First-principles data

AlGaAs2 (P1) | GFN1-xTB (tight binding) | V/N: 23 Å³/atom
ordered Hg0.5Zn0.5Se (P-3m1, trigonal) | r2SCAN+D3(BJ) | V/N: 26 Å³/atom
ordered Mg0.5Zn0.5O (R3m, rhombohedral) | LDA | V/N: 12 Å³/atom
TaTi3Si3Ge (Pm, monoclinic) | PET-OMAD-S (machine-learned potential) | V/N: 15 Å³/atom
HfVN2 (P-6m2) | PBE | V/N: 10 Å³/atom
LaCoAl4 (Pmma, orthorhombic), [001] axis strained uniaxially by -0.8% | PBEsol | V/N: 18 Å³/atom [experimental value: unstrained LaCoAl4 (Pmma): volume 18.40 Å³/atom (diffraction)]
antiperovskite Mn3ZnC (Pm-3m, cubic), alternating spin-up and spin-down (111) planes | PBE | V/N: 11 Å³/atom
Hf3SiO8 (C2/m, monoclinic) | PBE | V/N: 11 Å³/atom